- orthorhombic ordered InP₀.₇₅As₀.₂₅ (Amm2): GFN1-xTB (tight binding) elastic Debye temperature 238.5 K
- monoclinic MgAlSe₂I (P2/m): PBE+D3(BJ) elastic Debye temperature 215.1 K
- tetragonal Mg₂Ni (I4/mcm): MACE-MPA-0 (machine-learned potential) elastic Debye temperature 357.2 K; vs experiment: Mg2Ni (P6222): Debye temperature = 420 K (Ni-site Debye temperature only, from gamma-ray scattering, nuclear resonant photon scattering)
- cubic NbMo (Pm-3m): DFT-PBE elastic Debye temperature 383.9 K; vs experiment: Nb0.5Mo0.5 (alloy, bcc, Im-3m): Debye temperature = 380 K (calorimetric)
- SiSn (Imm2): DFT-r2SCAN elastic Debye temperature 299.4 K
- gamma-Fe: DFT-PBE (remark: not the ground state) elastic Debye temperature 599.0 K; vs experiment: Fe (phase not stated): Debye temperature = 470 K (low-temperature limit, approximate)
- rhombohedral Ga₂Al₅P₂As₅ (R3m): PET-MAD-S 1.6 (machine-learned potential) elastic Debye temperature 391.0 K
- hexagonal HgZn₂Te₃ (P6₃mc): DFT-r2SCAN elastic Debye temperature 186.4 K
- AlB2As3 (P3m1): DFT-r2SCAN elastic Debye temperature 542.6 K
- hexagonal ScN (P6₃/mmc), input structure in space group P63/mmc: MACE-MPA-0 (machine-learned potential) elastic Debye temperature 658.0 K; vs experiment: ScN (Fm-3m): Debye temperature = 721 K
- orthorhombic ordered Ga₀.₂₅Al₀.₇₅As (Pmm2): SevenNet-0 (machine-learned potential) elastic Debye temperature 330.8 K
- chalcopyrite MgSiAs2 (I-42d): DFT (LDA) elastic Debye temperature 325.0 K
- orthorhombic ordered In₀.₂₅Ga₀.₅Al₀.₂₅Sb (Pmm2): PET-OMAD-S (machine-learned potential) elastic Debye temperature 228.1 K
- CuO (Fm-3m): DFT-PBEsol elastic Debye temperature 386.2 K; vs experiment: CuO (C2/c): Debye temperature = 390 K (calorimetric, low-temperature heat capacity)
- monoclinic SnSi₂O₆ (C2): DFT (LDA) elastic Debye temperature 353.6 K
- tetragonal SrCu₂S₂ (I4/mmm): AM05 elastic Debye temperature 317.9 K
- monoclinic ordered In₀.₄Ga₀.₆Sb (C2): DFT-PBE elastic Debye temperature 220.7 K
- VNbC2 (P4/mmm): DFT-PBE elastic Debye temperature 831.6 K
- HfVN2 (P-6m2): DFT-PBEsol elastic Debye temperature 589.2 K
- Mg4SnSiO8 (C2/m): DFT-PBE elastic Debye temperature 645.8 K, hole mass (harmonic mean over directions) 3.591 m_e
- tetragonal Cd₂MgTe₃ (I-4m2): DFT-PBEsol elastic Debye temperature 165.2 K
- In4AlSbAs4 (Cm): SevenNet-l3i5 (machine-learned potential) elastic Debye temperature 219.7 K
- trigonal AlGa₂As₃ (P3m1): GFN1-xTB (tight binding) elastic Debye temperature 288.0 K
- 6H-SiC: PBE+D3 elastic Debye temperature 1150 K; vs experiment: Debye temperature = 1200 K (6H, 300 K)